{"formula": "IrSn", "sg": "P-3m1", "case": "Y_Ir center, 1 in 18", "xc": "r²SCAN", "lattice constant a [Å]": 3.992, "unit cell dimension c [Å]": 5.732, "average nearest-neighbor distance at the 8-coordinate dopant site [Å]": 2.960, "volume change per atom [%]": 1.854}
{"formula": "Cs4KCuBi2", "sg": "R-3m", "xc": "HSE06", "ΔHf [eV/atom]": -0.34}
{"formula": "Mg2NiSi", "sg": "P63/mmc", "xc": "HSE06", "remark": "doubtful: it includes the strain energy of another functional's geometry", "ΔHf [eV/atom]": -0.29}
{"formula": "LaZn4", "sg": "Cmcm", "xc": "GGA-PBEsol", "mean atomic volume [Å³ per atom]": 18.8, "experiment": "volume = 20.01 Å³/atom (296 K, diffraction)"}
{"formula": "Ga2GeS", "sg": "I-42d", "xc": "mBEEF", "ΔHf [eV/atom]": -0.31}
{"formula": "tetragonal lead titanium oxide", "case": "As_O center (1-fold site), 1 in 18", "xc": "GGA-PBEsol", "substitution energy [eV]": 6.01}
{"formula": "TaRhCu3Ni", "sg": "R3m", "xc": "rMS-RPBEl", "density of states N(E) averaged over approximately EF ± 0.4 eV [states/eV per atom]": 0.611, "ΔE_mix vs. F-43m TaRhNi4 and F-43m TaRhCu4 [meV atom⁻¹]": 15.48}
{"formula": "TiNbCAs", "sg": "P-3m1", "case": "(11-20)-oriented surface, 8.1 Å film", "xc": "r²SCAN", "γ_surf [J/m2]": 2.30}
{"formula": "IrPtGe4", "sg": "I41/amd", "case": "(110)-oriented surface, 4.2 Å film", "xc": "r²SCAN", "density of states N(E) averaged over approximately EF ± 0.2 eV [states/eV per atom]": 0.449}
{"formula": "Ba2Sr2Bi2S", "sg": "I4/mmm", "xc": "LDA", "remark": "doubtful: the cell and its end members may not have kept one structure", "ΔE_mix vs. I4/mmm Sr4Bi2S and I4/mmm Ba4Bi2S [meV atom⁻¹]": -80.18}
{"formula": "CoPt5Cu4", "sg": "P4/mmm", "xc": "r²SCAN", "total magnetic moment per atom [μB/atom]": 0.27}
{"formula": "Mg2Y", "sg": "I41/amd", "case": "(001) surface, 13.8 Å film", "xc": "r²SCAN", "γ_surf [J/m2]": 0.90}